First-principles data

Task: estimate the r²SCAN result for Mg4YCu2 [R-3m].
Answer: density of electronic states g(E) within roughly 0.2 eV on either side of the Fermi level 0.323 states/eV per atom

Task: estimate the GGA-PBEsol result for a substitutional Li impurity at the Nb site (LiNb) in A15 Nb3Te (8.33% Li).
Answer: density of electronic states g(E) within roughly 0.4 eV on either side of the Fermi level 0.593 states/eV per atom

Task: estimate the HSEsol result for the Ti2Al3(1 1 0) surface [P4/m] (17.7 Å film) (remark: doubtful: it includes the strain energy of another functional's geometry).
Answer: surface energy γ 2.56 J/m^2

Q: What does BLYP give for Ni substituting for Pt (10-fold site) in Pt8Al21 [I41/a] (1 in 16)?
A: The density of electronic states g(E) within roughly 0.4 eV on either side of the Fermi level is 0.216 states/eV per atom.

Q: What does MACE-MPA-0 (machine-learned potential) give for Mg2CdZnO4 [Cm]?
A: The frequency of the lowest Γ-point optical mode (negative values denote imaginary frequencies) is 73.86 cm-1.

Q: What does HSE give for a neutral vacancy on the Hf sublattice (VHf) (10-fold site) in Hf3P [Cmcm] (24-atom cell)?
A: The density of electronic states g(E) within roughly 0.4 eV on either side of the Fermi level is 0.506 states/eV per atom.

Q: What does DFT-LDA give for a substitutional Mg impurity at the Al site (MgAl) in InAlO3 [R3c] (1 in 8)?
A: The theoretical largest energy gap near the Fermi level is 2.499 eV and the theoretical E_LUMO − E_HOMO is 0.000 eV.

Q: What does r2SCAN+D3(BJ)-ATM give for Au5Cu [Cmmm]?
A: The density of electronic states g(E) within roughly 0.2 eV on either side of the Fermi level is 0.254 states/eV per atom.

Task: estimate the GGA-PBEsol result for KNbO3 [Pm].
Answer: lattice constant a 3.970 angstrom, lattice constant b 3.969 angstrom and c 4.066 angstrom
In experiments on KNbO3 (Pm), a = 4.046 Å (nanostructure, 298 K, diffraction, on the paper's own axes).

Q: What does r²SCAN give for the HgAsP(11-20) surface [P3m1] (5.2 Å film)?
A: The conduction band minimum below the vacuum level is 3.73 eV.

Task: estimate the EAM (force field) result for AgCu2Al2 [P4/mbm].
Answer: cell volume per atom 15.5 Å³/atom

Task: estimate the SOGGA result for Sr2Pd [I4/mmm].
Answer: density of electronic states g(E) within roughly 0.4 eV on either side of the Fermi level 0.647 states/eV per atom